Computed values

## AlGa$_{2}$ScN$_{4}$ (Cmmm, no. 65), +1% isotropic strain within the (010) plane
r2SCAN results
energy relative to the unstrained cell: 2.100 meV/atom
mean in-plane stress, positive in tension: 3.557 GPa

## RbKCs$_{2}$Se$_{2}$ (P$\bar{4}$m2, no. 115), same cell size and shape as Cs$_{2}$KRbTe$_{2}$
PBEsol results
lowest optical phonon at the zone centre (negative if imaginary): 17.26 cm⁻¹
mean electronic relative permittivity: 3.419
long-wavelength refractive index (mean over directions): 1.849

## IrTi$_{3}$ (Cmcm, no. 63)
LDA results
volume: 14.8 Å³/atom
experiment: IrTi3 (Pm-3n): volume = 15.71 Å³/atom (diffraction)

## SnSr$_{2}$O$_{2}$SeS (Cm, no. 8)
PBEsol results
longitudinal speed of sound in a polycrystal: 4.370 km/s
transverse speed of sound in a polycrystal: 2.369 km/s
elastic Debye temperature: 288.4 K

## Al$_{4}$CuPtRh$_{2}$ (C222, no. 21)
r2SCAN results
resistivity at 300 K: 13.1 μΩ cm

## FeNi2HgN (P4/mmm)
LDA results
magnetic moment: 0.43 μB/atom

## MnGe (P213), at 15 GPa
PBEsol results
volume: 11.6 Å³/atom

## ZrAsP (P4/nmm, no. 129)
r2SCAN results
volume: 17.9 Å³/atom

## IrGe (P2$_{1}$3, no. 198)
WC results
density of states within about 0.2 eV of the Fermi level: 0.176 states/eV per atom

## Ir$_{2}$EuGe$_{2}$ (I4/mmm, no. 139)
MS-PBEl results
computed band gap: 0.00 eV

## PbCd$_{3}$STe$_{3}$ (P3m1, no. 156)
r2SCAN results
computed smallest direct gap: 0.860 eV

## Rh$_{4}$VMg$_{3}$ (R$\bar{3}$m, no. 166)
r2SCAN results
formation energy: -0.54 eV/atom

## K$_{2}$RbH$_{2}$F (I4/mmm, no. 139)
SevenNet-l3i5 (machine-learned potential) results
formation energy: -1.03 eV/atom

## In3GaSe2S2 (Cm)
r2SCAN+D3(BJ) results
lattice constant a: 11.26 Å
lattice constant b: 3.912 Å
lattice constant c: 9.576 Å
density: 5.345 g/cm³
mean distance to the nearest neighbour: 2.523 Å
β of the conventional cell: 110.3 °

## Cs$_{3}$F$_{2}$Cl (P$\bar{3}$m1, no. 164)
r2SCAN results
lowest optical phonon at the zone centre (negative if imaginary): 42.25 cm⁻¹
mean electronic relative permittivity: 2.342
long-wavelength refractive index (mean over directions): 1.530
birefringence (extraordinary less ordinary index): 0.013

## Sn$_{3}$Ti$_{2}$S$_{7}$Se$_{3}$ (P3m1, no. 156)
rVV10 results
lowest optical phonon at the zone centre (negative if imaginary): 15.17 cm⁻¹

## CuSiS$_{3}$ (C2/m, no. 12)
r2SCAN+rVV10 results
volume: 19.9 Å³/atom

## BiSbSe$_{3}$ (P2/m, no. 10)
r2SCAN+D3(BJ) results
electron effective mass: 0.14 m_e

## WLaN$_{2}$ (P4/mmm, no. 123)
HSE06 results
computed band gap: 0.00 eV

## Sc$_{2}$SrSe$_{4}$ (Fd$\bar{3}$m, no. 227), same cell size and shape as SrLu$_{2}$Se$_{4}$
r2SCAN results
mean distance to the nearest neighbour: 2.828 Å
mean distance from the Sc site to its 6 nearest neighbours: 2.803 Å

## CaLaInSn (F-43m)
PBEsol results
volume: 28.5 Å³/atom

## PtNi$_{8}$La$_{2}$Si (Immm, no. 71)
SevenNet-0 (machine-learned potential) results
bulk modulus: 133 GPa

## VMgO$_{3}$ (Cmcm, no. 63), (100) biaxial strain, ε$_{∥}$ = +1.6%, ε$_{⊥}$ = 0
HSE06 results
magnetic moment: 0.20 μB/atom

## SrPtAgGe2 (I-4m2)
r2SCAN results
volume: 20.6 Å³/atom

## HfAu5Al (P4/mmm)
HSE06 results
computed band gap: 0.00 eV

## TlAl$_{2}$Ir$_{3}$Mn$_{3}$Ta$_{3}$ (Imm2, no. 44)
r2SCAN results
longest distance from Al to its first shell of neighbours: 2.649 Å

## Zn$_{2}$CdMgTe$_{3}$S (Cm, no. 8)
PBEsol results
electron effective mass: 0.11 m_e

## Ag3AsSe4 (P-43m)
WC results
density of states within about 0.2 eV of the Fermi level: 0.497 states/eV per atom

## Al$_{2}$GaP$_{3}$ (I$\bar{4}$m2, no. 119)
r2SCAN results
computed band gap: 1.90 eV

## InNi$_{2}$PdCo (P3m1, no. 156)
r2SCAN results
remark: without LO-TO splitting
highest zone-center phonon: 274 cm-1

## W$_{5}$Ti$_{4}$ (P$\bar{3}$m1, no. 164)
PBEsol+DMFT results
computed band gap: 0.00 eV

## rock-salt MgSe, -1.5% uniaxial deformation along [111]
r2SCAN results
mean electronic relative permittivity: 5.760
long-wavelength refractive index (mean over directions): 2.400
birefringence (extraordinary less ordinary index): -0.007
experiment: unstrained MgSe (halite type, Fm-3m): refractive index = 2.48 (at 589 nm); unstrained MgSe (rock salt, Fm-3m): electronic permittivity = 5.9